1. Th3C2NF (space group R-3m, #166): r2SCAN meta-GGA calculated bandgap 1.22 eV
2. Ba3BiO (space group Pm-3m), (110) surface: GGA-PBE surface energy σ 0.33 J/m^2
3. CaTbAl4 (space group R-3m, #166): BEEF-vdW volumetric mass density 4.10 g cm⁻³, N(EF) 0.51 per eV per atom
4. TiBH (space group R-3m): GGA-PBEsol volumetric mass density 4.30 g cm⁻³, N(EF) 0.17 per eV per atom
5. 4H-SiC, doped with 10^18.9 cm⁻³ Al, grown at 2200 °C with anion share 0.8: VASP (PBEsol with hybrid band edges) (remark: in holes, at the solubility limit) log10 of the doping limit in cm⁻³ 17.88
6. TiSiSe (space group P4/nmm): r2SCAN+rVV10 average volume per atom 16.4 Å^3/atom
7. PbZrSi2O8 (space group C2/m, #12): r2SCAN+rVV10 volumetric mass density 5.96 g cm⁻³, formation energy ΔEcp relative to the most competing phases 50 meV atom⁻¹, cohesion energy 6.17 eV atom⁻¹
8. FeO2 (space group P42/mnm): r2SCAN+U E_f -1.27 eV atom⁻¹
9. HoRu3C (space group Pm-3m, #221): r2SCAN meta-GGA (remark: 4f moments left out) magnetization M 0.00 μB per atom
10. AlTaO4 (space group Cmmm, #65): r2SCAN+rVV10 E_f -3.21 eV atom⁻¹
11. SrLu2O4 (space group Pnma, #62): r2SCAN meta-GGA average volume per atom 13.9 Å^3/atom
12. Th3Pd5-type Y3Si5, He_i defect: r2SCAN meta-GGA Eb of one added He atom -1.19 eV, effective volume of one added helium atom 7.8 Å^3, ΔM_tot of the cell on adding one He atom 0.00 Bohr magnetons
13. CsPd2Pb (space group P4/nmm, #129): r2SCAN+rVV10 average volume per atom 33.1 Å^3/atom
14. CsBaRh4Ge4 (space group P4/nmm, #129): r2SCAN meta-GGA E_f -0.65 eV atom⁻¹
15. Tb3NS3 (space group Pnma): r2SCAN meta-GGA (remark: 4f moments left out) magnetization M 0.00 μB per atom
16. cubic double perovskite Ba2ZnWO6: r2SCAN+U, scaled to measurement Mn²⁺ luminescence energy from r2SCAN+U 1.65 eV
17. lithium-doped ZnTe with a dopant concentration of 10^17.05 cm⁻³, grown at 720 °C and anion share 1: VASP (PBEsol with hybrid band edges) log₁₀ of the free-hole density nh in cm⁻³ 17.16, acceptor energy level 0.0447 eV, common logarithm of the compensating charge per cubic centimetre 15.1, dopant chemical potential relative to saturation -0.712 eV
18. body-centered cubic Nb (110) surface: GGA-PBE work function 4.50 eV; vs measured: work function 4.63 eV ((110) face)
19. MgIrGa (space group Pnma), (100) surface: RPBE adsorption energy of intact CO (RPBE) -1.37 eV
20. HfO2: monoclinic HfO2 with 1 Ti added, and 1 Hf and 1 O removed, structure dd8de7: our DFT code (PBEsol) net change in energy since the start -0.50 eV
21. YBi3(AsO4)4 (space group P1, #1): DD-r2SCANH with spin-orbit coupling excess of the smallest direct bandgap over the fundamental bandgap at the DD-r2SCANH level 0.12 eV
22. tetragonal Mo2B (space group I4/mcm), (112) surface: r2SCAN+rVV10 work function 3.98 eV
23. Pd4Tl (space group I4/m, #87): r2SCAN meta-GGA average volume per atom 16.2 Å^3/atom
24. C15 Laves phase BaPd2 (space group Fd-3m, #227): GGA-PBE average volume per atom 22.0 Å^3/atom
25. AcOF (space group R-3m): r2SCAN+rVV10 volumetric mass density 8.26 g cm⁻³, formation energy ΔEcp relative to the most competing phases -55 meV atom⁻¹, cohesion energy 6.70 eV atom⁻¹; vs measured: AcOF (CaF2 type, Fm-3m): density 8.28 g/cm³ (X-ray density from lattice constants, X-ray diffraction)
26. bcc Ta: r2SCAN meta-GGA E_f 0.00 eV atom⁻¹
27. CaPr2Pt2 (space group R-3, #148), H_i defect: r2SCAN meta-GGA (remark: 4f moments left out) Eb of one added H atom 0.83 eV, effective volume of one added hydrogen atom -3.4 Å^3, ΔM_tot of the cell on adding one H atom 0.00 Bohr magnetons
28. Sc2TeO6 (space group P321, #150): r2SCAN meta-GGA average volume per atom 11.8 Å^3/atom
29. H|Si2|Cl at +0.5% strain with 17×10¹² holes per cm²: our DFT code (LDA, charged gate) bandgap Stark shift -29 meV, gate bias voltage -1.67 V, capacitance-equivalent SiO₂ thickness 1.70 nm
30. hole in rutile SnO2 under strains of −0.8% and 0%: our DFT code (PBEsol with a tuned U) self-trapping energy EST 0.142 eV, migration energy Em 0.392 eV, optical depth (E_opt) 1.51 eV
31. PON (space group P212121), no spin: r2SCAN meta-GGA volumetric mass density 2.77 g cm⁻³, cohesion energy 4.94 eV atom⁻¹
32. TlNO2 (space group Amm2), (111) surface: r2SCAN+rVV10 surface energy σ 0.24 J/m^2